First-principles data

Crystal & Symmetry & Case & Theory & Remark & Result & measured \\
\hline
L12 TaCo3 & Pm-3m & +1.6% biaxial strain in the (111) plane & r²SCAN & - & unit cell dimension a 3.629 Å; density ρ 12.44 g/cm³; mean nearest-neighbor separation 2.545 Å; distance from tantalum to the closest atom in its first coordination shell 2.545 Å; longest Ta–X distance (X = first-shell neighbor) 2.587 Å; out-of-plane strain normal to (111) -0.851 % & unstrained TaCo3 (Pm-3m): a = 3.647 Å (295 K); unstrained TaCo3 (α, Cu3Au type, Pm-3m): density = 12.25 g/cm³ (X-ray density, metastable phase, X-ray diffraction) \\
Ba2MgCa & Imm2 & - & PBEsol & - & unit cell dimension a 6.124 Å; b 6.118 Å; c-axis length 8.609 Å; density ρ 3.491 g/cm³; mean nearest-neighbor separation 3.739 Å; average distance d_avg from Mg to the 8 nearest atoms 3.741 Å & - \\
2-manganese tetraphosphide & P-1, triclinic & -2% (010) biaxial strain & HSE06 & - & unit cell dimension a 4.969 Å; b 5.800 Å; c-axis length 5.698 Å; density ρ 4.311 g/cm³; mean nearest-neighbor separation 2.165 Å; distance from phosphorus to the closest atom in its first coordination shell 2.142 Å & MnP4 (P-1): a = 5.861, b = 5.104, c = 5.836 Å (diffraction, on the paper's own axes); unstrained MnP4 (triclinic 2-layer (2L), P-1): density = 4.065 g/cm³ (298 K, X-ray density) \\
MgCdZn2Se4 & P-42m & - & r²SCAN & - & unit cell dimension a 5.823 Å; c-axis length 5.911 Å; density ρ 4.833 g/cm³; mean nearest-neighbor separation 2.504 Å & - \\
trigonal Zn5HgMg2Se8 & P3m1, trigonal & uniaxial strain ε = +3% along [11-20] & HSE06 & - & unit cell dimension a 4.103 Å; c-axis length 26.86 Å; density ρ 5.019 g/cm³; mean nearest-neighbor separation 2.500 Å; distance from mercury to the closest atom in its first coordination shell 2.630 Å; longest Hg–X distance (X = first-shell neighbor) 2.642 Å & - \\
monoclinic SnPdSe4 & C2/m, monoclinic & - & r2SCAN+D3(BJ) & - & unit cell dimension a 11.60 Å; b 3.781 Å; c-axis length 6.476 Å; density ρ 6.437 g/cm³; mean nearest-neighbor separation 2.553 Å; angle between the a and c axes of the conventional cell 100.7 deg & - \\
NaCuSe & Cmcm & at 2 GPa & r²SCAN & - & unit cell dimension a 5.795 Å; b 7.340 Å; c-axis length 5.718 Å; density ρ 4.519 g/cm³; mean nearest-neighbor separation 2.496 Å; distance from selenium to the closest atom in its first coordination shell 2.265 Å & - \\
rutile germania & - & -1% (110) biaxial strain & r²SCAN & - & unit cell dimension a 4.400 Å; c-axis length 2.849 Å; density ρ 6.301 g/cm³; mean nearest-neighbor separation 1.870 Å; distance from germanium to the closest atom in its first coordination shell 1.864 Å; longest Ge–X distance (X = first-shell neighbor) 1.913 Å & unstrained GeO2 (P42/mnm): a = 4.407, c = 2.862 Å (powder); unstrained GeO2 (tetragonal, P42/mnm): density = 6.24 g/cm³ \\
Mg2STe & Pmn21 & at 1.5 GPa & r²SCAN & - & unit cell dimension a 4.248 Å; b 8.608 Å; c-axis length 5.865 Å; density ρ 3.225 g/cm³; mean nearest-neighbor separation 2.514 Å; average nearest-neighbor distance at the 4-coordinate Mg site 2.604 Å & - \\
rhombohedral Cu2Ni3 & R-3m, rhombohedral & at a pressure of 8 GPa & r²SCAN & - & unit cell dimension a 2.446 Å; c-axis length 30.17 Å; density ρ 9.662 g/cm³; mean nearest-neighbor separation 2.435 Å; average nearest-neighbor distance at the 12-coordinate Ni site 2.448 Å & - \\
rhombohedral Zr3N4 (zirconium(IV) nitride) & R-3m, rhombohedral & +0.8% (0001) biaxial strain & r²SCAN & - & unit cell dimension a 3.462 Å; c-axis length 25.18 Å; density ρ 6.285 g/cm³; mean nearest-neighbor separation 2.163 Å; distance from zirconium to the closest atom in its first coordination shell 2.063 Å; longest Zr–X distance (X = first-shell neighbor) 2.296 Å & unstrained Zr3N4 (cubic (c-Zr3N4), I-43d): density = 7.15 g/cm³ \\
cubic InAgYCa & F-43m, cubic & - & r²SCAN & - & unit cell dimension a 7.446 Å; density ρ 5.657 g/cm³; mean nearest-neighbor separation 3.224 Å & - \\
trigonal Hg2Mg2Se3Te & P3m1, trigonal & - & r²SCAN & - & unit cell dimension a 4.383 Å; c-axis length 14.24 Å; density ρ 5.707 g/cm³; mean nearest-neighbor separation 2.636 Å; distance from selenium to the closest atom in its first coordination shell 2.572 Å; longest Se–X distance (X = first-shell neighbor) 2.687 Å & - \\
orthorhombic Ga5Ti3 & Pmmm, orthorhombic & - & r²SCAN & - & unit cell dimension a 3.831 Å; b 3.993 Å; c-axis length 8.077 Å; density ρ 6.615 g/cm³; mean nearest-neighbor separation 2.696 Å & - \\
Sr2Ge & Fm-3m & -1.5% uniaxial strain along [111] & r²SCAN & - & unit cell dimension a 7.633 Å; density ρ 3.703 g/cm³; mean nearest-neighbor separation 3.271 Å; distance from germanium to the closest atom in its first coordination shell 3.271 Å; longest Ge–X distance (X = first-shell neighbor) 3.316 Å; mean ε_trans 0.435 % & - \\
HfZr5N6 & P4/mmm & - & PBEsol & - & unit cell dimension a 3.210 Å; c-axis length 13.66 Å; density ρ 8.480 g/cm³; mean nearest-neighbor separation 2.263 Å & - \\
rhombohedral graphite (carbon) & R-3m, rhombohedral & - & r2SCAN+rVV10 & - & unit cell dimension a 2.458 Å; c-axis length 9.942 Å; density ρ 2.301 g/cm³; mean nearest-neighbor separation 1.419 Å; distance from carbon to the closest atom in its first coordination shell 1.419 Å; longest C–X distance (X = first-shell neighbor) 1.419 Å & a = 2.456, c = 10.044 Å (3-layer polytype, powder, X-ray diffraction); C (phase not stated): density = 3.52 g/cm³ (denser of two forms listed) \\
rhombohedral LaNa2KI6 & R3, rhombohedral & +1% (0001) biaxial strain & r²SCAN & - & unit cell dimension a 8.279 Å; c-axis length 22.25 Å; density ρ 3.716 g/cm³; mean nearest-neighbor separation 3.225 Å; distance from sodium to the closest atom in its first coordination shell 3.193 Å; longest Na–X distance (X = first-shell neighbor) 3.318 Å & - \\
CsAuF4 & Immm & - & r²SCAN & doubtful: two programs disagree under PBEsol & unit cell dimension a 5.386 Å; c-axis length 12.68 Å; mean nearest-neighbor separation 2.105 Å & - \\
Zr2CO & R-3m & - & r²SCAN & - & unit cell dimension a 3.281 Å; c-axis length 16.29 Å; density ρ 6.903 g/cm³; mean nearest-neighbor separation 2.300 Å; distance from carbon to the closest atom in its first coordination shell 2.268 Å; longest C–X distance (X = first-shell neighbor) 2.268 Å & - \\
monoclinic Zn2Cd2STe2Se & Pm, monoclinic & - & r²SCAN & - & unit cell dimension a 7.444 Å; b 4.274 Å; c-axis length 7.445 Å; density ρ 5.399 g/cm³; mean nearest-neighbor separation 2.520 Å; angle between the a and c axes of the conventional cell 110.4 deg & - \\
hexagonal NbHfCS & P-6m2, hexagonal & - & r²SCAN & - & unit cell dimension a 3.355 Å; c-axis length 11.72 Å; density ρ 9.174 g/cm³; mean nearest-neighbor separation 2.346 Å & - \\
monoclinic Cu10PtCo & C2/m, monoclinic & at a pressure of 3 GPa & r²SCAN & - & unit cell dimension a 7.283 Å; b 7.201 Å; c-axis length 5.639 Å; density ρ 10.55 g/cm³; mean nearest-neighbor separation 2.508 Å; distance from platinum to the closest atom in its first coordination shell 2.561 Å & - \\
rhombohedral Ga5As3Sb2 & R3m, rhombohedral & - & r²SCAN & - & unit cell dimension a 4.145 Å; c-axis length 50.76 Å; density ρ 5.389 g/cm³; mean nearest-neighbor separation 2.492 Å & - \\
orthorhombic PbO (lead(II) oxide) & Pnma, orthorhombic & at a pressure of 1 GPa & r2SCAN+rVV10 & - & unit cell dimension a 11.86 Å; b 3.477 Å; c-axis length 3.521 Å; density ρ 10.21 g/cm³; mean nearest-neighbor separation 2.217 Å; distance from oxygen to the closest atom in its first coordination shell 2.217 Å & PbO (tetragonal, P4/nmm) at ambient pressure: density = 9.43 g/cm³ (phase obtained by shock compression) \\
Hf2SnS6 & P-3m1 & at 1 GPa & HSE06+D3 & - & unit cell dimension a 3.611 Å; c-axis length 17.57 Å; density ρ 5.593 g/cm³; mean nearest-neighbor separation 2.534 Å; distance from sulfur to the closest atom in its first coordination shell 2.529 Å; longest S–X distance (X = first-shell neighbor) 2.544 Å & - \\
orthorhombic Cd3MgO4 & Pmmm, orthorhombic & - & r²SCAN & - & unit cell dimension a 3.233 Å; b 4.614 Å; c-axis length 6.560 Å; density ρ 7.219 g/cm³; mean nearest-neighbor separation 2.252 Å & - \\
orthorhombic PbSr3O4 & Amm2, orthorhombic & - & HSE06 & - & unit cell dimension a 5.132 Å; b 7.408 Å; c-axis length 7.315 Å; density ρ 6.377 g/cm³; mean nearest-neighbor separation 2.447 Å & - \\
monoclinic TiAg2BaF8 & P2/m, monoclinic & at a pressure of 4 GPa & r²SCAN & - & unit cell dimension a 4.399 Å; b 7.585 Å; c-axis length 5.262 Å; density ρ 5.336 g/cm³; mean nearest-neighbor separation 2.080 Å; distance from barium to the closest atom in its first coordination shell 2.574 Å & - \\
CaAuZn2Sn & Fmm2 & - & PBEsol & - & unit cell dimension a 5.887 Å; b 5.891 Å; c-axis length 12.02 Å; density ρ 7.750 g/cm³; mean nearest-neighbor separation 2.738 Å; average distance d_avg from Au to the 5 nearest atoms 2.629 Å & - \\
rhombohedral GeSc2STe3 & R3m, rhombohedral & - & r2SCAN+rVV10 & - & unit cell dimension a 3.934 Å; c-axis length 40.98 Å; density ρ 5.237 g/cm³; mean nearest-neighbor separation 2.759 Å; distance from scandium to the closest atom in its first coordination shell 2.720 Å; longest Sc–X distance (X = first-shell neighbor) 2.847 Å & - \\
Sc2AlN3 & Immm & at 10 GPa & PBEsol & - & unit cell dimension a 3.021 Å; b 4.352 Å; c-axis length 9.038 Å; density ρ 4.441 g/cm³; mean nearest-neighbor separation 2.099 Å; distance from nitrogen to the closest atom in its first coordination shell 2.063 Å & - \\